Simulation summary

formula	symmetry	system	method	remark	result	expt.
Rb2PdF5	P4/mmm	-	DFT-HSE06	-	E_form -2.20 eV per atom	-
Al8Sb5As3	R3, #146	-	MS1	-	volume 24.8 Å³/atom	-
GaZn3La4	R-3m, #166	-	DFT-PBEsol	-	elastic stiffness constant C33 105.1 GPa; elastic stiffness constant C44 23.35 GPa; Poisson's ratio from the Hill-averaged bulk and shear moduli 0.285; longitudinal sound velocity vl (polycrystalline) 3.646 km/s; polycrystalline transverse sound velocity 2.000 km/s; Debye temperature (elastic) 226.5 K	-
yuanjiangite (SnAu)	-	+1% [0001] uniaxial strain	DFT-PBEsol	-	density of states within about 0.2 eV of the Fermi energy 0.331 states/eV per atom; average Fermi velocity 11.52 10⁵ m/s; strain energy per atom 0.988 meV atom⁻¹; applied uniaxial stress (σ > 0 for tension) 1.306 GPa	-
α-Pt2Si	-	biaxially strained by -1.2% in the (100) plane	MS1	-	density of states within about 0.2 eV of the Fermi energy 0.259 states/eV per atom; average Fermi velocity 9.719 10⁵ m/s; strain energy per atom 3.653 meV atom⁻¹; average in-plane stress (tensile positive) -3.037 GPa	-
VWTiC3	P3m1, #156	-	DFT-HSE06	-	volume 9.6 Å³/atom	-
ZnRh2Ti	Fm-3m, #225	-	DFT-HSE06	-	density of states within about 0.2 eV of the Fermi energy 0.092 states/eV per atom	-
MoSi2-type Au2Al	I4/mmm	-	DFT-r2SCAN	-	lowest zone-centre optic mode frequency (negative when imaginary) 86.75 cm⁻¹	-
CdAgSbO4	I-4, #82	-	DFT-PBEsol	doubtful: two programs disagree under PBEsol	volume 17.5 Å³/atom	-
Ba5Ta4O15	P-3m1	-	BEEF-vdW	-	calculated smallest direct gap 3.371 eV	-
BaSr3Al8	P3m1	-	HISS+SOC	-	density of states within about 0.4 eV of the Fermi energy 0.395 states/eV per atom	-
GaAlCu2O4	P-3m1, #164	(1,1) superlattice	TASK	-	calculated bandgap 2.21 eV	CuAl0.5Ga0.5O2 (alloy, R-3m): band gap 2.84 eV (optical absorption)
ZnBeGe2As4	I-4, #82	-	DFT-r2SCAN	-	directional harmonic mean hole mass ⟨1/mh*⟩⁻¹ 0.164 mₑ	-
NiAs-type ScTe	P63/mmc	-	DFT-r2SCAN	-	elastic stiffness constant C13 62.02 GPa; elastic stiffness constant C33 108.9 GPa; elastic stiffness constant C44 62.09 GPa; Poisson's ratio from the Hill-averaged bulk and shear moduli 0.274; longitudinal sound velocity vl (polycrystalline) 4.505 km/s; polycrystalline transverse sound velocity 2.514 km/s	-
CaIn2O4	Cmcm	+1% biaxial strain in the (100) plane	SevenNet-l3i5+D3(BJ) (machine-learned potential)	-	volume 13.0 Å³/atom	-
KCs2At3	P-3m1, #164	-	DFT-PBEsol	without LO-TO splitting	maximum zone-center phonon frequency (no LO-TO splitting) 101 cm⁻¹	-
TaTiBa2O6	Fm-3m, #225	-	DFT-PBEsol	-	calculated bandgap 0.00 eV	-
Sr2MgSb2	P-3m1, #164	-	r²SCAN0	-	volume 34.5 Å³/atom	-
CdSiF6	Fm-3m	-	DD-r²SCANH	-	calculated bandgap 12.16 eV	-
YGaAl3N5	Imm2	-	DFT-r2SCAN	without LO-TO splitting	maximum zone-center phonon frequency (no LO-TO splitting) 796 cm⁻¹	-
HgBeS2	P-4m2, #115	-2.25% [001] uniaxial strain	PET-MAD-S 1.6 (machine-learned potential)	-	volume 19.4 Å³/atom	-
InAl2N3	Imm2	+1.2% biaxial strain in the (001) plane	revPBE0	-	calculated smallest direct gap 3.700 eV	-
Zn3N2	P63/mmc	-	DFT-r2SCAN	-	volume 11.6 Å³/atom	-
Pt3TeS2Se3	Cm, #8	-	rVV10	-	volume 21.8 Å³/atom	-
alpha-Ge3N4	-	+1.2% [11-20] uniaxial strain	r²SCAN+D3(BJ)	-	calculated smallest direct gap 2.794 eV	-
CuIrHf	Cmcm, #63	biaxially strained by +0.8% in the (010) plane	DFT-HSE06	-	calculated bandgap 0.00 eV	-
FeVNb2Ti2	C2/m, #12	-	PET-OMat-S (machine-learned potential)	-	bulk modulus B0 161 GPa	-
HfVS2Te2	P-6m2	on the lattice of HfMoS2Te2	r²SCAN+rVV10	-	magnetic moment 0.17 Bohr magnetons per atom	-
Al2Cu2Pd2TiZr	P-4m2, #115	-	DFT-PBEsol	-	ρ(300 K) 50.3 μΩ cm	-
SiSe2	P6_322, #182	-	DFT (LDA)	doubtful: the gap is so narrow that the bands may be crossed or inverted	calculated smallest direct gap 0.481 eV	-
Cd7ZnTe8	P3m1	-	PET-MAD-S 1.6 (machine-learned potential)	-	lowest zone-centre optic mode frequency (negative when imaginary) 13.73 cm⁻¹; average lattice thermal conductivity at 300 K 3.366 W/m·K; κL perpendicular to c at 300 K 3.397 W/m·K; κL along the c axis at 300 K 3.305 W/m·K; lattice thermal conductivity (κxx + κyy + κzz)/3 at 300 K with one isotope per element 3.403 W/m·K	-
CdMgSTe	Pmm2, #25	biaxially strained by -4.5% in the (001) plane	DFT-HSE06	-	calculated bandgap 1.59 eV	-